When Zn at an interstitial site in Cu2MgSnTe4 (No. 121) is calculated with r²SCAN+rVV10, against HSE06's band edges, the defect's donor level, below the conduction-band bottom is 0.11 eV and the defect's deepest level, from the nearer band edge is 0.35 eV.

When the (011) BiCoO3 surface (No. 62) is calculated with r²SCAN+U, the adsorption energy of NH3 on a metal or metalloid ion is -0.90 eV.

We ran r²SCAN+rVV10 on Hf2TcIn (P4/mmm) and found that its net magnetic moment is 0.00 μB/atom.

When a neutral N vacancy in CeIrNSi (No. 129) is calculated with DFT (r2SCAN), the change of the net moment by a vacancy is 1.82 μB.

When CdCo16Ge7O32 (P-43m) is calculated with r²SCAN+U, the formation energy is -1.52 eV/atom.

We ran DFT (r2SCAN) on AgHf8Zr7O32 (P1) and found that its density is 8.25 g/cm³, its energy above competing phases is 58 meV/atom and its cohesive energy is 7.33 eV/atom.

When GeMg4Si (No. 166) is calculated with DFT (r2SCAN), the density is 2.58 g/cm³, the energy above competing phases is 1 meV/atom and the cohesive energy is 2.85 eV/atom.

When the (102) Au2In2Mg surface (No. 59) is calculated with DFT (r2SCAN), the surface energy is 0.78 J/m2.

When Cu5S4 (No. 164) is calculated with r²SCAN+rVV10, the volume is 16.2 Å³/atom.

When ilmenite O3SnZn is calculated with DFT (r2SCAN), the formation energy is -1.72 eV/atom.

When CoB (Cmcm) (no spin) is calculated with r²SCAN+rVV10, the volume is 7.6 Å³/atom. As measured, CoB (Pnma) has a volume of 7.86 Å³/atom (diffraction).

We ran DFT (r2SCAN) on the (001) NiSi3Ti3 surface (No. 12) (ISPIN = 1) and found that its surface energy is 1.86 J/m2.

We ran DFT (r2SCAN) on BaNaNb2O6 (No. 123) and found that its volume is 13.1 Å³/atom.

When Mg4NiPb (No. 125) is calculated with DFT (r2SCAN), the formation energy is -0.03 eV/atom.

When Ag2P3 (No. 12) is calculated with DD-r²SCANH with spin-orbit coupling, the theoretical band gap is 0.98 eV.

When the (101) surface of AgCuAl2Te4 (I-4) is calculated with DFT (r2SCAN), the surface energy is 0.36 J/m2.

We ran hybrid DFT (HSE06) on AlSiTe (No. 166) and found that its theoretical band gap is 1.66 eV.

We ran r²SCAN+U on O8SnTi3 (No. 71) and found that its bulk modulus is 227 GPa.

When C4Zr5 (No. 166) is calculated with DFT (r2SCAN), the volume is 14.6 Å³/atom.

We ran r²SCAN+rVV10 on C2CoSm (No. 9) (remark: 4f moments left out; the magnetic order is undecided) and found that its net magnetic moment is 0.00 μB/atom.

When Cd3BeSe4 (P-43m) is calculated with derived from HSE06, and from the study of doping limits (r²SCAN+rVV10, against HSE06's band edges), the span between the two doping limits is 2.56 eV.

When the (10-11) AsCdRh6Si3 surface (No. 187) is calculated with RPBE, the adsorption energy of CO by RPBE is -1.84 eV.

When CZr2 (No. 224) (ISPIN = 1) is calculated with DFT (r2SCAN), the formation energy is 0.09 eV/atom.

We ran hybrid DFT (HSE06) on monoclinic Ga2S3 (No. 9) and found that its theoretical least direct gap is 2.93 eV, its theoretical band gap with spin-orbit coupling is 2.92 eV, its density is 3.51 g/cm³ and its energy above competing phases is -27 meV/atom. As measured, Ga2S3 (Cc) has a band gap of 3.2 eV, an optical gap of 3.44 eV (α, monoclinic) and a density of 3.77 g/cm³ (monoclinic, wurtzite superstructure).